Simulation summary

Compound & Symmetry & Theory & Result & measured \\
\hline
Eu3IF5 & P-6m2 & r2SCAN+rVV10 & density ρ 7.19 g/cc; energy relative to competing phases 51 meV atom⁻¹; cohesive energy (E_coh) 5.19 eV per atom & - \\
tetragonal ZnHfN2 & I-42d & r2SCAN meta-GGA & net spin moment 0.00 μ_B/atom & - \\
monoclinic Cu2PtCl6 & C2/m & r2SCAN+rVV10 & formation energy per atom -0.69 eV per atom & - \\
MnPdC & R3m & r2SCAN meta-GGA & site magnetic moment (max.) 2.22 Bohr magnetons; saturation magnetisation μ_0M_s 0.00 T; Fermi-level spin polarization magnitude 0.0 % & - \\
cubic Na3TaSe4 & I-43m & HSEsol & theoretical minimum direct band gap 2.37 eV; density ρ 4.66 g/cc & - \\
orthorhombic Na2PtSe2 & Cmc21 & rev-vdW-DF2 & formation energy per atom -0.80 eV per atom & - \\
tetragonal ThGeO4 & I41/a & DFT (PBEsol) & mean atomic volume 12.6 Å³/atom & ThGeO4 (I41/amd): volume = 14.24 Å³/atom (diffraction) \\
cubic Pd4InSb12 & Im-3 & r2SCAN meta-GGA & mean atomic volume 25.6 Å³/atom & - \\